Within DFT (LDA), CoAg in #187 (-3.6% uniaxial strain parallel to [1$\bar{1}$00]) is found to have a net magnetic moment μ of 0.82 μ_B/atom. When Fe1.5Co1.5Si (alloy, Fm-3m) is measured, the saturation moment per atom is 1.405 μB (1.8 K, SQUID magnetometry). Fe$_3$Co$_3$Si$_2$ in #160 was studied in WC, where its net magnetic moment μ equals 1.30 μ_B/atom. Within DFT (r2SCAN), PtFe$_3$Mn$_4$O$_{12}$ in #2 is found to have a net magnetic moment μ of 0.10 μ_B/atom. Co$_3$GeSnS$_2$ in #166 (magnetic ordering: ferromagnetic) was studied in DFT (PBEsol), where its net magnetic moment μ equals 0.07 μ_B/atom. Na$_4$FeGaO$_5$ in #63 was studied in DFT (r2SCAN), where its net magnetic moment μ equals 0.00 μ_B/atom. Co$_4$AgCu$_3$ in #139 (+1.6% uniaxial strain parallel to [001]) was studied in DFT (LDA), where its net magnetic moment μ equals 0.89 μ_B/atom. Zr$_2$FeB$_2$ in #127 (strained +1.2% in shear between [001] and [100]) was studied in WC, where its net magnetic moment μ equals 0.05 μ_B/atom. Within PW91, FePt$_2$ in #164 is found to have a net magnetic moment μ of 1.21 μ_B/atom. Within PBE+U, V$_5$FeO$_9$F$_3$ in #38 is found to have a net magnetic moment μ of 0.67 μ_B/atom. Li$_6$Mn$_5$O$_{10}$ in #1 was studied in PBE+U, where its net magnetic moment μ equals 0.24 μ_B/atom. Within DFT (PBEsol), RhCo in #227 (remark: doubtful) is found to have a net magnetic moment μ of 1.11 μ_B/atom. In experiments on unstrained Fe0.25Co0.25Ni0.25Pt0.25 (alloy, Fm-3m), the saturation moment per atom is 1.464 μB (magnetization isotherm at 50 K). Within DFT (PBE), FeCoPtNi in #25 (+1.6% uniaxial strain parallel to [010]) is found to have a net magnetic moment μ of 1.37 μ_B/atom.